First-principles data

When Ba2IrAgC (barium iridium silver carbide) in P4/mmm is calculated with HSE06, the computed band gap is 0.00 eV.

When CsK2MnCl5 (cesium potassium manganese chloride) in I4/mcm is calculated with r²SCAN+U+rVV10, the computed band gap is 4.77 eV.

When lanthanum sulfofluoride in P63/mmc is calculated with r2SCAN, the computed band gap is 3.39 eV. In the lab, LaSF (P4/nmm) shows a band gap of 2.71 eV (powder, diffuse reflectance).

When Rb2SiTeSeS in C2/m is calculated with HSE06, the computed band gap is 3.02 eV.